Calculated properties

Within LDA, Nb2WMo [P2/m] (-3.6% biaxial strain in the (100) plane) is found to have a cell volume per atom of 15.6 Å^3/atom.
Ti2PbCN2 [P3m1] was studied in MACE-MPA-0 (machine-learned potential), where its cell volume per atom equals 13.0 Å^3/atom.
Within PBE+SOC, cubic BaSnO3 (-0.5% uniaxial strain along [001]) is found to have a cell volume per atom of 14.6 Å^3/atom. As measured, unstrained BaSnO3 (Pm-3m) has a volume of 13.87 Å³/atom (diffraction).
Within PBE+D3(BJ), TlGaSSe [P3m1] is found to have a cell volume per atom of 25.6 Å^3/atom.